Compound, Space group, System, Theory, Remark, Calculated band gap [eV], observed
tetragonal Sr5Ag, P4/mmm, -2% equibiaxial strain in (100), hybrid DFT (HSE06), -, 0.00, -
hexagonal ZrSeTe, P63mc, -, DFT (LDA), -, 0.00, -
rhombohedral TcF6, R-3, -, r2SCAN+D3(BJ), "doubtful: a missing or small moment may come from starting with too little spin, or none", 0.00, -
monoclinic NbAs2, C2/m, +2.4% biaxial (001) strain at constant perpendicular cell length, BEEF-vdW, -, 0.00, "unstrained NbAs2 (C2/m): band gap = 0 eV (a metal, no gap)"
Y3RhAgPdGa3, P-6, -0.75% uniaxial strain along [11-20], hybrid DFT (HSE06), -, 0.00, -
tetragonal Fe2Ru4InGa, P4/mmm, -, PBEsol+DMFT, -, 0.00, -
monoclinic Hf3TaS2Te5Se, Pm, -3% equibiaxial strain in (010), DFT (r2SCAN), -, 0.00, -
orthorhombic CsSnI3, Cmcm, -, hybrid DFT (HSE06), -, 2.39, -
trigonal PbHg3SSe3, P3m1, -4.5% biaxial (0001) strain at constant perpendicular cell length, DFT (PBEsol), doubtful: the gap is so narrow that the bands may be crossed or inverted, 0.02, -
hexagonal Cr3GaC2, P63/mmc, uniaxial [11-20] strain of +0.5%, DFT (r2SCAN), -, 0.00, -
LaNiAs, P63/mmc, on the lattice of LaNiSb, hybrid DFT (HSE06), -, 0.00, -
tetragonal La8As4Sb3P, I4/mmm, -, DFT (PBEsol), -, 0.00, -